PBE gives PbCdS2 (P3m1) (at 0.5 GPa) a hole mass (harmonic mean over directions) of 0.783 m_e. PBEsol gives HfWN2 (P-6m2) (at 7.5 GPa) a lattice constant a of 2.923 Å, a density of 15.60 g/cm³ and a mean distance to the nearest neighbour of 2.160 Å. TPSS gives Y3Sc4N7 (R-3m) (R-3m order with 29% unlike pairs) (remark: doubtful: it includes the strain energy of another functional's geometry) an energy relative to the R3m order of -0.143 meV/atom. PBE gives Ag3Li3Sn2 (Pmm2) a calculated band gap of 0.0 eV. PBEsol gives SrAg2Si2 (I4/mmm) (-2% biaxial strain in the (001) plane) a density of states within about 0.2 eV of the Fermi level of 0.273 states/eV per atom, an energy relative to the unstrained cell of 6.172 meV/atom and a mean in-plane stress, positive in tension of -2.689 GPa. PBE predicts that CoNi2Ge6 (I4/mmm) has an elastic constant C33 of 148.3 GPa, an elastic constant C44 of 35.64 GPa, a Poisson's ratio (Hill average) of 0.353, a longitudinal speed of sound in a polycrystal of 4.618 km/s, a transverse speed of sound in a polycrystal of 2.202 km/s and an elastic Debye temperature of 293.1 K. r2SCAN gives InLiO (P4222) a density of states within about 0.4 eV of the Fermi level of 0.287 states/eV per atom. r2SCAN predicts that SrCaZr2O6 (P4/mmm) has a calculated band gap of 3.9 eV. rev-vdW-DF2 gives GeZrO3 (I4/m) (at 1.5 GPa) a lattice constant a of 12.46 Å, a lattice constant c of 3.874 Å, a density of 4.683 g/cm³, a mean distance to the nearest neighbour of 1.930 Å, a shortest distance from Zr to its first shell of neighbours of 1.945 Å and a longest distance from Zr to its first shell of neighbours of 2.051 Å. MACE-MPA-0 (machine-learned potential) predicts that TlInSb2 (P4/mmm) has an energy of formation of 0.1 eV/atom. PBEsol gives InGa4P3As2 (R3m) a lattice constant a of 3.969 Å, a lattice constant c of 48.69 Å, a density of 4.774 g/cm³, a mean distance to the nearest neighbour of 2.388 Å, a shortest distance from P to its first shell of neighbours of 2.343 Å and a longest distance from P to its first shell of neighbours of 2.485 Å. PBEsol predicts that ordered Zr0.75Hf0.25O2 (Pmm2) (+2% uniaxial strain along [001]) (remark: doubtful) has a hole mass (harmonic mean over directions) of 1.220 m_e. HSE06@PBE gives ordered GaSe0.75S0.25 (P3m1) a calculated smallest direct gap of 1.734 eV. When unstrained CdTe (cubic, F-43m) is measured, the band gap is 1.44 eV (direct). PBE predicts that cinnabar-phase CdTe (-1.5% biaxial strain in the (10-10) plane) (remark: doubtful: the gap is so narrow that the bands may be crossed or inverted) has a calculated smallest direct gap of 0.043 eV. GLLB-SC predicts that W3MoSe8 (Pmm2) (remark: doubtful) has a mean electron mass of 0.72 m_e. Experiment gives unstrained SiC (F-43m) a volume of 10.35 Å³/atom (diffraction). PBE+D3 predicts that 3C-SiC (F-43m) (+1.5% biaxial strain in the (111) plane) has a volume of 11 Å³/atom. GFN1-xTB (tight binding) predicts that ordered W0.25Mo0.75S2 (Pmm2) (remark: doubtful: it relaxed to a cell whose proportions differ from the given one's by over 8%) has a calculated smallest direct gap of 1.249 eV. PET-OMat-S (machine-learned potential) predicts that Ba2ZrTiO6 (P4/mmm) (-1.5% biaxial strain in the (001) plane) has a volume of 14 Å³/atom. PBE gives Ba2Ti2O5S (Pmm2) a hole mass (harmonic mean over directions) of 1.042 m_e. When InTe (P63/mmc) is measured, the band gap is 2.1 eV (film, 1 layer, scanning tunnelling spectroscopy). LDA (VWN) predicts that InTe (P63/mmc) (remark: doubtful: the gap is so narrow that the bands may be crossed or inverted) has a calculated smallest direct gap of 0.130 eV. WC gives SnC (P63mc) (-3% uniaxial strain along [1-100]) a hole mass (harmonic mean over directions) of 0.205 m_e, an energy relative to the unstrained cell of 10.51 meV/atom and a uniaxial stress, positive in tension of -6.814 GPa. In experiments on GaTe (C2/m), the formation enthalpy is -0.40835 eV/atom (298 K, calorimetry). SevenNet-0+D3(BJ) (machine-learned potential) gives epsilon-GaTe an energy of formation of -0.3 eV/atom. PBEsol gives AlB5N4As2 (Cm) a density of 3.287 g/cm³, a mean distance to the nearest neighbour of 1.541 Å, a lattice constant a of 14.43 Å, a lattice constant b of 2.804 Å, a lattice constant c of 9.346 Å and a β of the conventional cell of 130.0 °. In experiments on Ba2ZnS3 (Pnma), a = 12.05, b = 4.21, c = 12.65 Å (diffraction, on the paper's own axes). In experiments on unstrained Ba2ZnS3 (orthorhombic, Pnma), the density is 4.5 g/cm³ (experimental). PBE gives Ba2ZnS3 (Pnma) (-1.5% biaxial strain in the (001) plane) a lattice constant a of 11.98 Å, a lattice constant b of 4.194 Å, a lattice constant c of 12.89 Å, a density of 4.472 g/cm³, a mean distance to the nearest neighbour of 2.638 Å and a shortest distance from Zn to its first shell of neighbours of 2.335 Å. In experiments on Ga0.5In0.5N (alloy, wurtzite, P63mc), the band gap is 1.75 eV (film, 295 K, optical absorption). r2SCAN gives ordered Ga0.5In0.5N (P-4m2) a calculated smallest direct gap of 0.659 eV. When unstrained Fe4N (P-43m) is measured, the volume is 10.89 Å³/atom (diffraction). rSCAN predicts that Fe4N (Pm-3m) (+1% uniaxial strain along [001]) (remark: doubtful) has a volume of 11 Å³/atom. PBE gives CuGaSiO4 (Cc) a mean electron mass of 1.42 m_e. PBEsol predicts that Zn2SnGeO6 (R3) (+3% uniaxial strain along [0001], other dimensions held) has a calculated band gap of 1.1 eV. PET-OMat-S (machine-learned potential) predicts that Hf4Sn2SiGeO16 (Pmmm) (-0.5% uniaxial strain along [010]) has a volume of 12 Å³/atom. WC gives TiCo (P-6m2) a density of states within about 0.2 eV of the Fermi level of 1.384 states/eV per atom and a mean Fermi velocity of 2.209 10⁵ m/s. WC gives VNb2TaO8 (Pm) a density of states within about 0.4 eV of the Fermi level of 0.478 states/eV per atom, a spin polarisation near the Fermi level of 33.63 % and a largest spin moment on one atom of 1.764 μB. r2SCAN gives MoAl (Cmme) a density of 6.576 g/cm³, a mean distance to the nearest neighbour of 2.665 Å, a lattice constant a of 3.190 Å, a lattice constant b of 4.436 Å, a lattice constant c of 8.774 Å and a mean distance from the Mo site to its 14 nearest neighbours of 2.889 Å.